crystal; space group; system; experiment; theory; remark; volume per atom [Å³/atom]
CaCu5-type LaNi5; -; biaxial ε∥ = -1%, (0001) plane; unstrained LaNi5 (P6/mmm): volume = 14.42 Å³/atom (diffraction); CHGNet 0.3.0 (machine-learned potential); -; 14.1
half-Heusler HfPdSn; F-43m; -; volume = 20.83 Å³/atom (diffraction); DFT-r2SCAN; -; 21.1
CsYMg8; #12; -; -; PET-OMat-S (machine-learned potential); -; 30.0
SrSnO3; Pm-3m; at 20 GPa; SrSnO3 (Pnma) at ambient pressure: volume = 13.07 Å³/atom (diffraction); DFT-PBEsol; -; 12.1
GeSi2O6; #21; [001] axis strained uniaxially by +0.5%; -; PET-OMat-S (machine-learned potential); -; 14.9
InTe; #140; biaxial ε∥ = +2%, (001) plane; unstrained InTe (Fm-3m): volume = 29.22 Å³/atom (diffraction); SevenNet-l3i5 (machine-learned potential); -; 34.9
fct FePt; -; biaxial ε∥ = +1.6%, (001) plane; unstrained FePt (P4/mmm): volume = 13.80 Å³/atom (diffraction); SevenNet-0 (machine-learned potential); -; 14.3
19H-SiC; #156; -; volume = 10.34 Å³/atom (diffraction); GFN1-xTB (tight binding); -; 11.3
Ir2Au2Ga3Sn3; Pm; -; -; PET-MAD-S 1.6 (machine-learned potential); -; 19.6
SiGe; #194; -; -; PBE+SOC; -; 18.5
NdCoGa4; Cmcm; -; -; DFT-PBE; -; 18.0
TiVO3; #161; -; -; SevenNet-l3i5 (machine-learned potential); not the ground state; 10.8
BiInTa2Se8; #3; -; -; PBE+D3(BJ); -; 24.8
SnSi2; #119; biaxial ε∥ = -0.75%, (001) plane; -; DFT (LDA); -; 23.4
WMoN; #160; -; -; DFT (LDA); -; 11.7
CaMnFeP2; #119; biaxial ε∥ = -2%, (001) plane; -; DFT-PBE; -; 14.6
RuCu; #187; -; -; DFT (LDA); -; 12.3
B2 CaTl; -; -; volume = 28.47 Å³/atom (diffraction); MACE-MPA-0 (machine-learned potential); -; 29.7
MnFe2; #164; biaxial ε∥ = -3%, (0001) plane; -; MEAM (force field); -; 11.6
BiNbTe2; #164; -; -; PET-OMAD-S (machine-learned potential); -; 26.5
Ta3Al5; #47; -; -; DFT-PBEsol; -; 16.0
CuZnSi2O6; #146; -; -; SevenNet-l3i5 (machine-learned potential); -; 9.2
InAl5N5Sb; #156; -; -; DFT-PBEsol; -; 13.4
Al4AsSb3; #160; -; -; DFT-PBE; -; 28.7